Simulation summary

Formula & Symmetry & System & Functional & Remark & Result & expt. \\
\hline
CdBa₂ & No. 139 & - & r²SCAN & - & mean atomic volume 47.3 A^3/atom & volume = 46.23 Å³/atom (diffraction) \\
HfCrCN & No. 119 & superlattice with a 1 + 1 repeat & GAM & - & density of states within about 0.4 eV of the Fermi energy 0.351 states/eV per atom; spin polarisation near the Fermi level 51.05 %; maximum atom-resolved spin moment 2.851 Bohr magnetons & - \\
Y₂H₂ClI₃ & No. 156 & - & LDA & - & mean atomic volume 23.1 A^3/atom & - \\
ordered Sr₂Ag₂As₀.₅P₀.₅Bi & No. 156 & superlattice with a 2 + 2 repeat & HSE & - & calculated electronic band gap 0.00 eV & - \\
Mg3ZnSe4 & P-43m & - & GGA-PBEsol & - & imaginary refractive index (193 nm) 1.635; long-wavelength refractive index n∞ averaged over polarisation directions 2.302; linear birefringence (e-ray index minus o-ray index) 0.000 & - \\
MgP₂ & No. 98 & - & GGA-PBEsol & - & heat of formation -0.38 eV per atom & - \\
ZrI₂Cl & No. 40 & - & optPBE-vdW & doubtful: it includes the strain energy of another functional's geometry & heat of formation -1.53 eV per atom & - \\
ordered Ga₀.₅Al₀.₅Se₀.₅S₀.₅ & - & two-dimensional crystal, 180°-twisted bilayer, Se-on-S stacking & HSE06+D3 & doubtful & electron affinity (EA) 3.21 eV & - \\
USbSe & P4/nmm & - & GGA-PBEsol & - & a-axis lattice constant 4.098 Å; c 8.439 Å; theoretical density 10.28 g/cc; average distance from each atom to its closest neighbor 2.883 Å; mean separation ⟨d⟩ between antimony and its 8 closest neighbors 3.069 Å & a = 4.173, c = 8.681 Å (ZrSiS type) \\
ordered Zn₀.₅Cd₀.₅Se₀.₂₅Te₀.₇₅ & No. 160 & superlattice with a 4 + 4 repeat & HSE & - & absorption edge at α = 10 μm⁻¹ 2.899 eV; reflectivity at 589 nm 25.21 %; refractive index at 589 nm 3.003; imaginary refractive index (589 nm) 0.191; refractive index at 193 nm 1.782; imaginary refractive index (193 nm) 2.217 & - \\
Co₄NbTi & No. 216 & superlattice with a 1 + 1 repeat & r²SCAN & - & theoretical density 8.252 g/cc; average distance from each atom to its closest neighbor 2.511 Å; a-axis lattice constant 6.717 Å; mean separation ⟨d⟩ between titanium and its 16 closest neighbors 2.816 Å; mean separation ⟨d⟩ between niobium and its 16 closest neighbors 2.816 Å & - \\
ordered ZnSi₀.₅Ge₀.₅PSb & No. 1 & superlattice with a 2 + 2 repeat & MACE-MPA-0 (machine-learned potential) & - & heat of formation -0.11 eV per atom & - \\
GaFeMnMo & No. 216 & - & MACE-MPA-0 (machine-learned potential) & - & heat of formation -0.09 eV per atom & - \\
tetragonal BaO2 & I4/mmm & - & GW (G₀W₀@r²SCAN) & - & calculated electronic band gap 4.06 eV & - \\
SnAt₂ & - & two-dimensional crystal, bilayer, parallel stacking, At over At & LDA+SOC & - & calculated electronic band gap 0.85 eV & - \\
Co₂LiSi & No. 225 & - & LDA & - & heat of formation -0.53 eV per atom & - \\